Calculated properties

orthorhombic Ta2SbO6F (space group Imma, #74) was studied in hybrid DFT (HSE06), where its calculated least direct gap equals 3.56 eV and its calculated band gap with spin-orbit coupling equals 3.28 eV. Within hybrid DFT (HSE06), monoclinic ScGaO3 (space group C2/m, #12) is found to have a calculated least direct gap of 5.33 eV and a calculated band gap with spin-orbit coupling of 5.33 eV. hexagonal In2TeSe (space group P-6m2, #187) was studied in hybrid DFT (HSE06), where its calculated least direct gap equals 0.70 eV. cubic perovskite CsCaBr3 (space group Pm-3m) was studied in hybrid DFT (HSE06), where its calculated least direct gap equals 5.97 eV. Within hybrid DFT (HSE06), MgHgSn2P4 (space group I-4) is found to have a calculated least direct gap of 1.36 eV. Within hybrid DFT (HSE06), double perovskite Ba2ScTaO6 (space group Fm-3m) is found to have a calculated least direct gap of 4.68 eV and a calculated band gap with spin-orbit coupling of 4.61 eV. Experiment gives it a band gap of 4.66 eV (powder, diffuse reflectance). triclinic Zn6VO4(PO4)3 (space group P1, #1) was studied in hybrid DFT (HSE06), where its calculated least direct gap equals 5.21 eV. Within hybrid DFT (HSE06), monoclinic HgGa4As4S (space group Cm, #8) is found to have a calculated least direct gap of 1.11 eV and a calculated band gap with spin-orbit coupling of 1.03 eV. Within hybrid DFT (HSE06), NaGdSe2 (space group R-3m) is found to have a calculated least direct gap of 2.71 eV. Within hybrid DFT (HSE06), orthorhombic Cs2AgF4 (space group Cmce, #64) is found to have a calculated least direct gap of 2.88 eV. rhombohedral TlBi7Ge6O24 (space group R3, #146) was studied in r2SCANh, where its calculated least direct gap equals 3.04 eV, its calculated band gap with spin-orbit coupling equals 2.84 eV, its density equals 7.19 g/cm³ and its energy above competing phases equals 23 meV/atom. Within hybrid DFT (HSE06), tetragonal CsAuI2Br (space group I4/mmm, #139) is found to have a calculated least direct gap of 0.79 eV. Within hybrid DFT (HSE06), orthorhombic HgCdSbCl (space group Pmma, #51) is found to have a calculated least direct gap of 1.80 eV and a calculated band gap with spin-orbit coupling of 1.54 eV. λ-lanthanum orthoborate was studied in hybrid DFT (HSE06), where its calculated least direct gap equals 6.72 eV and its calculated band gap with spin-orbit coupling equals 6.68 eV. Within hybrid DFT (HSE06), orthorhombic ZnBe2Te3 (space group Imm2, #44) is found to have a calculated least direct gap of 2.89 eV, a calculated band gap with spin-orbit coupling of 2.35 eV, a density of 5.29 g/cm³ and an energy above competing phases of 15 meV/atom. Within hybrid DFT (HSE06), β′-diarsenic tritelluride is found to have a calculated least direct gap of 0.66 eV and a calculated band gap with spin-orbit coupling of 0.47 eV. In experiments on As2Te3 (monoclinic, C2/m), the band gap is 1.0 eV (0 K).